Computed values

Within DFT-PBE, Co (space group #225) is found to have a N(E) within ~0.2 eV of E$_F$ of 1.145 states/eV per atom, a mean Fermi speed of 3.817 10⁵ m/s, a near-E$_F$ spin polarization of -73.84 % and a largest on-site spin moment of 1.710 μ_B. In experiments on Co (cubic close-packed (fcc), nanocrystalline, Fm-3m), the ordered moment is 1.8 μB (film, 21.6 nm, for Co, 300 K, SQUID magnetometry).
Within DFT-r2SCAN, BaO$_6$PbRuSr (space group #82) (remark: doubtful: it includes the strain energy of another functional's geometry) is found to have a formation energy from the elements of -2.0 eV atom⁻¹.